Relaxed structures from a DFT study of interstitial Ni in TiO2 (I41/amd)

They can include metastable forms and reference structures, such as a clean host or a free molecule. Learned potentials proposed many of the starting structures, and made any amorphous part.

A periodic cell (NiO48Ti24), relaxed in DD-RSH-CAM with forces of up to 0.15 eV/Å left:
73
Lattice="0 0 9.58 -7.5551 7.5551 0 -9.4438 -1.8888 4.79" pbc="T T T"
Ti -3.762 2.851 1.185
Ti -7.492 6.675 1.187
O -5.657 2.813 1.613
O -9.451 6.675 1.571
O -7.566 2.809 3.137
O -11.335 6.613 3.136
O -7.571 6.615 3.137
O -3.783 2.841 3.152
Ti -5.672 -0.948 3.589
Ti -9.439 2.81 3.595
Ti -5.651 2.827 3.589
Ti -9.439 6.623 3.599
O -9.45 0.935 3.998
O -5.665 0.937 4.002
O -1.889 0.942 3.998
O -13.206 4.718 4.005
O -9.441 4.714 4.008
O -5.681 4.715 4.002
O -5.663 -0.953 5.545
O -9.416 -0.936 5.545
O -13.23 2.825 5.546
O -9.441 2.819 5.537
O -5.669 2.824 5.545
O -9.443 6.606 5.539
Ti -5.67 0.944 5.973
Ti -1.907 0.93 5.975
Ti -9.434 0.955 5.981
Ti -13.209 4.733 5.971
Ti -9.449 4.72 5.974
Ti -5.688 4.708 5.964
O -11.337 0.94 6.398
O -7.554 0.945 6.399
O -3.774 0.933 6.4
O -15.1 4.745 6.4
O -11.335 4.716 6.402
O -7.545 4.713 6.405
O -5.663 0.938 7.941
O -1.887 0.925 7.937
O -9.446 0.951 7.939
O -13.228 4.716 7.944
O -9.44 4.713 7.936
O -5.659 4.72 7.944
Ti -11.325 0.935 8.361
Ti -7.553 0.926 8.356
Ti -3.783 0.94 8.357
Ti -15.098 4.711 8.374
Ti -11.348 4.711 8.351
Ti -7.543 4.711 8.354
O -7.567 -0.948 8.792
O -11.341 2.836 8.804
O -7.54 2.839 8.804
O -3.761 2.836 8.794
O -11.341 6.61 8.805
O -7.55 6.605 8.807
O -11.357 0.924 10.339
O -7.539 0.928 10.335
O -3.809 0.956 10.332
O -15.107 4.717 10.339
O -11.402 4.719 10.374
O -7.499 4.718 10.373
Ti -7.579 -0.969 10.757
Ti -11.405 2.764 10.76
Ti -7.492 2.76 10.761
Ni -9.451 4.727 10.766
Ti -11.405 6.677 10.761
O -9.438 -0.947 11.19
O -5.682 -0.92 11.195
O -13.231 2.796 11.192
O -9.442 2.774 11.151
O -7.559 -0.967 12.731
O -11.327 2.82 12.714
Ti -9.446 -0.95 13.148
Ti -13.228 2.827 13.166

A periodic cell (NiO48Ti24, charge +1, net moment 1 μB), relaxed in DD-RSH-CAM with forces of up to 0.16 eV/Å left:
73
Lattice="0 0 9.58 -7.5551 7.5551 0 -9.4438 -1.8888 4.79" pbc="T T T"
Ti -3.76 2.853 1.193
Ti -7.492 6.676 1.193
O -5.652 2.818 1.624
O -9.445 6.679 1.58
O -7.561 2.816 3.147
O -11.33 6.62 3.147
O -7.561 6.612 3.145
O -3.774 2.842 3.161
Ti -5.679 -0.94 3.596
Ti -9.447 2.816 3.602
Ti -5.661 2.832 3.595
Ti -9.448 6.622 3.604
O -9.451 0.946 4.01
O -5.664 0.945 4.017
O -1.88 0.948 4.014
O -13.207 4.726 4.017
O -9.44 4.724 4.019
O -5.676 4.721 4.015
O -9.45 2.834 5.548
O -9.454 6.611 5.547
O -9.418 -0.924 5.552
O -5.669 -0.941 5.555
O -13.23 2.838 5.556
O -5.677 2.833 5.553
Ti -5.667 0.944 5.982
Ti -1.897 0.935 5.985
Ti -9.435 0.954 5.988
Ti -13.21 4.733 5.976
Ti -9.446 4.72 5.984
Ti -5.681 4.712 5.974
O -11.332 0.945 6.411
O -3.782 0.947 6.413
O -7.556 0.957 6.412
O -11.336 4.731 6.416
O -7.556 4.726 6.417
O -15.094 4.755 6.415
O -5.668 0.942 7.947
O -1.893 0.929 7.948
O -9.443 0.953 7.947
O -9.445 4.717 7.941
O -13.223 4.714 7.952
O -5.667 4.726 7.952
Ti -11.333 0.94 8.371
Ti -7.554 0.94 8.369
Ti -3.781 0.956 8.368
Ti -15.108 4.722 8.385
Ti -11.352 4.724 8.367
Ti -7.541 4.723 8.366
O -7.562 -0.947 8.804
O -11.335 2.838 8.817
O -7.541 2.839 8.815
O -3.764 2.84 8.804
O -11.341 6.609 8.816
O -7.553 6.609 8.816
O -11.367 0.929 10.344
O -7.539 0.93 10.342
O -3.808 0.962 10.344
O -15.114 4.721 10.346
O -11.399 4.722 10.38
O -7.498 4.726 10.382
Ti -7.572 -0.964 10.771
Ti -11.401 2.768 10.772
Ti -7.486 2.761 10.773
Ni -9.449 4.731 10.768
Ti -11.402 6.687 10.771
O -9.45 -0.935 11.199
O -5.685 -0.918 11.205
O -13.242 2.812 11.202
O -9.446 2.779 11.164
O -7.562 -0.959 12.74
O -11.331 2.828 12.726
Ti -9.45 -0.939 13.158
Ti -13.23 2.838 13.175

A periodic cell (NiO48Ti24, charge +2, net moment 2 μB), relaxed in DD-RSH-CAM:
73
Lattice="0 0 9.58 -7.5551 7.5551 0 -9.4438 -1.8888 4.79" pbc="T T T"
Ti -3.753 2.883 1.177
Ti -7.454 6.717 1.178
O -5.652 2.859 1.595
O -9.434 6.673 1.6
O -7.547 2.796 3.138
O -3.773 2.844 3.138
O -7.542 6.646 3.136
O -11.32 6.66 3.137
Ti -5.651 -0.931 3.589
Ti -9.433 2.729 3.616
Ti -5.664 2.841 3.588
Ti -9.437 6.732 3.618
O -9.43 4.73 3.873
O -9.438 0.92 4.012
O -5.652 0.953 4.004
O -1.871 0.986 4.012
O -13.193 4.734 4.003
O -5.665 4.727 4.004
O -5.661 -0.935 5.542
O -9.436 2.847 5.526
O -5.663 2.843 5.543
O -13.205 2.851 5.539
O -9.439 6.617 5.526
O -9.411 -0.922 5.555
Ti -9.424 0.954 6.006
Ti -5.656 0.953 5.963
Ti -1.887 0.951 6.004
Ti -13.186 4.745 5.966
Ti -9.431 4.729 5.957
Ti -5.681 4.716 5.966
O -11.32 0.965 6.397
O -7.547 0.957 6.397
O -3.767 0.96 6.396
O -15.085 4.725 6.387
O -11.312 4.743 6.399
O -7.557 4.73 6.399
O -5.656 0.949 7.929
O -1.877 0.933 7.939
O -9.435 0.964 7.939
O -13.202 4.731 7.939
O -9.434 4.725 7.905
O -5.665 4.723 7.939
Ti -7.535 0.93 8.346
Ti -11.34 0.987 8.34
Ti -3.78 0.98 8.344
Ti -15.1 4.721 8.373
Ti -7.539 4.713 8.354
Ti -11.332 4.752 8.353
O -7.542 -0.941 8.786
O -11.358 2.846 8.806
O -7.509 2.836 8.807
O -3.764 2.847 8.786
O -11.353 6.625 8.806
O -7.505 6.615 8.807
O -11.352 0.942 10.344
O -7.529 0.926 10.332
O -3.792 0.983 10.332
O -15.117 4.724 10.329
O -11.19 4.734 10.368
O -7.685 4.729 10.368
Ti -7.459 2.728 10.746
Ti -11.41 6.736 10.746
Ti -7.559 -0.977 10.756
Ti -11.415 2.746 10.755
O -9.439 -0.936 11.188
O -5.664 -0.945 11.174
O -9.437 2.795 11.181
O -13.229 2.857 11.177
Ni -9.437 4.733 11.29
O -7.54 -0.946 12.718
O -11.327 2.808 12.716
Ti -9.419 -0.969 13.131
Ti -13.213 2.854 13.164

A periodic cell (NiO48Ti24, charge +2, net moment 2 μB), relaxed in HSE06 with forces of up to 0.22 eV/Å left:
73
Lattice="0 0 9.58 -7.5551 7.5551 0 -9.4438 -1.8888 4.79" pbc="T T T"
Ti -3.744 2.838 1.22
Ti -7.476 6.686 1.223
O -5.648 2.807 1.634
O -9.459 6.449 1.599
O -7.557 2.786 3.177
O -3.78 2.819 3.199
O -11.349 6.631 3.177
O -7.569 6.636 3.18
Ti -5.701 -0.943 3.635
Ti -9.433 2.818 3.624
Ti -5.654 2.814 3.631
Ti -9.476 6.608 3.62
O -9.443 0.941 4.025
O -5.67 0.935 4.038
O -1.897 0.926 4.024
O -13.202 4.711 4.027
O -5.689 4.713 4.025
O -9.445 4.712 4.062
O -5.681 -0.953 5.591
O -9.487 -0.94 5.599
O -13.232 2.827 5.588
O -9.453 2.833 5.588
O -5.685 2.824 5.589
O -9.47 6.593 5.584
Ti -5.676 0.933 6.014
Ti -1.911 0.91 6.006
Ti -9.438 0.957 6.005
Ti -13.223 4.72 5.972
Ti -9.45 4.708 6.014
Ti -5.68 4.702 5.968
O -7.567 0.939 6.424
O -3.787 0.946 6.426
O -11.334 0.959 6.432
O -15.108 4.738 6.414
O -11.338 4.717 6.432
O -7.569 4.719 6.434
O -9.449 0.943 7.978
O -5.674 0.928 7.981
O -1.902 0.913 7.977
O -13.266 4.702 7.972
O -5.638 4.715 7.971
O -9.451 4.707 8.094
Ti -11.331 0.938 8.397
Ti -7.563 0.945 8.39
Ti -3.791 0.927 8.392
Ti -15.155 4.729 8.428
Ti -11.446 4.715 8.352
Ti -7.458 4.712 8.355
O -7.563 -0.948 8.829
O -11.363 2.82 8.83
O -7.521 2.825 8.825
O -3.777 2.817 8.829
O -11.374 6.598 8.825
O -7.536 6.606 8.831
Ni -9.455 4.717 10.244
O -11.319 0.921 10.391
O -7.601 0.93 10.392
O -3.76 0.943 10.395
O -15.132 4.709 10.381
O -11.402 4.712 10.382
O -7.509 4.714 10.382
Ti -7.607 -0.971 10.798
Ti -11.432 2.738 10.8
Ti -7.456 2.741 10.808
Ti -11.451 6.684 10.807
O -9.464 -0.964 11.219
O -5.705 -0.927 11.215
O -13.245 2.807 11.201
O -9.45 2.984 11.182
O -7.568 -0.963 12.779
O -11.332 2.78 12.759
Ti -9.466 -0.955 13.183
Ti -13.193 2.81 13.215
